First-principles data

compound, space group, case, expt., functional, remark, result
monoclinic Cu2MnGeSe3Te, "Cm, #8", -, -, HSEsol, -, largest on-site spin moment 4.511 μ_B
tetragonal WPd2Ag, "P4/mmm, #123", "+1.5% biaxial strain in the (001) plane, other dimensions held", -, EAM (force field), -, lowest zone-centre optic mode frequency (negative when imaginary) 64.56 cm⁻¹
CaLiScIn, F-43m, -, -, DFT-r2SCAN, -, computed energy gap 0.0 eV
TaNbCu3Ru3, P4mm, -, -, PET-OMAD-S (machine-learned potential), -, single-crystal elastic constant C44 113.1 GPa; Poisson's ratio (Hill) 0.333; longitudinal sound speed in the polycrystalline material 5.141 km s⁻¹; transverse elastic wave velocity in the polycrystal 2.575 km s⁻¹; θD^el 359.3 K
tetragonal CuBiOTe, "P4/nmm, #129", +0.75% uniaxial strain along [100], unstrained CuBiOTe (P4/nmm): band gap 0.4 eV (optical measurement), r2SCAN+SOC, -, computed energy gap 0.0 eV
orthorhombic Ti2Ta, "Cmcm, #63", -, -, DFT-PBEsol, without LO-TO splitting, maximum zone-center phonon frequency (no LO-TO splitting) 251 cm⁻¹
LaAg2Al2, I4/mmm, -, -, r2SCAN+SOC, -, volume 21 A^3/atom
MgHfNi4, F-43m, -, -, vdW-DF-C09, -, computed energy gap 0.0 eV
indium vanadate-V, -, -, InVO4 (phase not stated): density 4.61 g/cm³ (crystalline phase), DFT-HSE06, -, unit-cell parameter a 4.729 Å; lattice parameter b 5.634 Å; unit cell dimension c 4.930 Å; calculated density 5.813 g/cc; mean nearest-neighbour distance 1.821 Å; β angle of the conventional unit cell 92.12 degrees
orthorhombic AcLuTe3, "Cmcm, #63", -, -, DFT-HSE06, -, calculated density 7.580 g/cc; mean nearest-neighbour distance 3.060 Å; unit-cell parameter a 4.430 Å; lattice parameter b 14.22 Å; unit cell dimension c 10.91 Å; mean Te–neighbor distance (2 nearest neighbors) 3.020 Å
V2MoRh, P4/mmm, -, -, r2SCAN+SOC, -, computed energy gap 0.0 eV
orthorhombic La2PtNiZn4, "Amm2, #38", -, -, HSE12, -, electronic density of states near the Fermi level (within about 0.2 eV) 0.323 states/eV per atom
Tl2HSBr, P4mm, -, -, DFT-r2SCAN, without LO-TO splitting, maximum zone-center phonon frequency (no LO-TO splitting) 2647 cm⁻¹
tetragonal Zr3CuZn2, "P4/mmm, #123", -, -, AM05, -, computed energy gap 0.0 eV
orthorhombic Mg3TeS2, "Cmc21, #36", -, -, AM05, -, volume 26 A^3/atom
orthorhombic Rb2Li2TeSe, "Imma, #74", +1% uniaxial strain along [001], -, DFT-PBEsol, -, volume 29 A^3/atom
monoclinic Sc4Se3STe2, "C2, #5", -, -, DFT-PBEsol, without LO-TO splitting, maximum zone-center phonon frequency (no LO-TO splitting) 291 cm⁻¹
delafossite cuprous aluminate, "R-3m, #166", +2% uniaxial strain along [0001], "unstrained CuAlO2 (delafossite, R-3m): highest zone-centre phonon 767 cm⁻¹ (powder, Raman spectroscopy)", DFT-PBEsol, without LO-TO splitting, maximum zone-center phonon frequency (no LO-TO splitting) 721 cm⁻¹
Mg6Ga3Si2Ge, C2, -, -, DFT (LDA), -, electronic density of states near the Fermi level (within about 0.4 eV) 0.216 states/eV per atom; alloy formation enthalpy from the Amm2 parent compounds Mg2GaSi and Mg2GaGe 0.005 meV per atom
trigonal BaBiSbO6, "P312, #149", -, -, DFT-PBEsol, -, lowest zone-centre optic mode frequency (negative when imaginary) 87.42 cm⁻¹; average high-frequency dielectric constant 4.000; directionally averaged long-wavelength refractive index 2.000; refractive index difference ne − no -0.262
TiGeO4, P21212, -, -, DFT-HSE06, -, computed direct band gap 3.950 eV
triclinic NaAgHgGeSSe3, "P1, #1", +1% biaxial strain in the (010) plane, -, r2SCAN+D3(BJ), -, computed energy gap 0.6 eV
triclinic TeSe3O, "P1, #1", "+2% biaxial strain in the (010) plane, other dimensions held", -, DFT-r2SCAN, -, lowest zone-centre optic mode frequency (negative when imaginary) 33.88 cm⁻¹
baddeleyite (zirconium dioxide), -, at 15 GPa, "ZrO2 (P21/c): a = 5.148, b = 5.203, c = 5.316 Å (on the paper's own axes); ZrO2 (baddeleyite, P21/c) at ambient pressure: density 5.82 g/cm³ (mineral)", DFT-r2SCAN, -, unit-cell parameter a 4.966 Å; lattice parameter b 5.219 Å; unit cell dimension c 5.003 Å; calculated density 6.353 g/cc; mean nearest-neighbour distance 2.039 Å; smallest first-neighbour distance of oxygen 2.010 Å
LaAuGa6, P4/mmm, at 10 GPa, -, TM, doubtful: the cell isn't fully relaxed, volume 18 A^3/atom
orthorhombic InGa2P2As, "Imm2, #44", -, -, DFT-PBEsol, -, volume 23 A^3/atom
tetragonal WZnAl2, "I-4m2, #119", -, -, PET-MAD-S 1.6 (machine-learned potential), -, volume 15 A^3/atom
cubic CaAgAs, "F-43m, #216", -, -, DFT-HSE06, doubtful: the gap is so narrow that the bands may be crossed or inverted, computed direct band gap 0.103 eV
tetragonal Sr4ZnIn, "P4/mmm, #123", -, -, HSE12s, -, lowest zone-centre optic mode frequency (negative when imaginary) 34.87 cm⁻¹
tetragonal SrTiPt2Ga, "I-4m2, #119", -1% biaxial strain in the (001) plane, -, DFT-HSE06, -, computed energy gap 0.0 eV
In5Ga2As7, R3m, -, -, DFT-PBEsol, -, computed energy gap 0.0 eV
rhombohedral CsIBr6, "R-3m, #166", on the lattice of CsICl6, -, HISS+SOC, -, computed energy gap 1.3 eV